As measured, Bi2NdO4Cl (P4/mmm) has a volume of 17.16 Å³/atom (diffraction).
Q: What does MACE-MPA-0 (machine-learned potential) give for tetragonal Bi2NdO4Cl (P4/mmm)?
A: The volume per atom is 18.1 Å3/atom.